Computed values

| formula | space group | case | theory | remark | result | experiment |
|---|---|---|---|---|---|---|
| InAlO3 | P63/mmc | on the lattice of InGaO3 | DFT-PBEsol | without LO-TO splitting | ω_max(Γ) 703 1/cm | - |
| berndtite (S₂Sn) | P3̄m1, trigonal | - | PET-MAD-S 1.6+D3(BJ) (machine-learned potential) | - | elastic stiffness c44 10.38 GPa; polycrystalline Poisson's ratio ν (Hill average) 0.260 | - |
| Cd₈Se₃Te₅ | Pm, monoclinic | uniaxial strain ε = -1.2% along [010] | DFT-r2SCAN | - | total energy per atom referenced to zero strain 0.703 meV/atom; tension-positive uniaxial stress -0.506 GPa | - |
| 1T-Se₂Sn | - | pressure: 2 GPa | PBE+D3(BJ) | - | mean atomic volume 24 Å³/atom | Se2Sn (P-3m1) at ambient pressure: volume = 25.74 Å³/atom (diffraction) |
| GeO₃S | P2₁/m, monoclinic | - | TPSS | - | electron effective mass 0.75 m0 | - |
| AuBiS2 | P-6m2 | - | PET-OMAD-S (machine-learned potential) | - | mean atomic volume 27 Å³/atom | - |
| BrN₂ScV₂ | P6̄m2, hexagonal | - | optB88-vdW | - | N(E) within ~0.2 eV of E_F 0.777 states/eV per atom | - |
| C₂GeSi₁₁ | R3m, rhombohedral | - | DFT-PBE | - | N(E) within ~0.4 eV of E_F 0.092 states/eV per atom | - |